The (001) surface of MgZr2O5 in Cmcm (10.4 Å film) was studied in HSE06@PBE, where its electron affinity equals 1.30 eV.
Experiment gives IrSi (Pnma) a work function of 5.08 eV (photoemission in UHV). MnP-type iridium monosilicide(100) surface (film thickness 11.1 Å) was studied in DFT-PBE, where its work function equals 4.95 eV.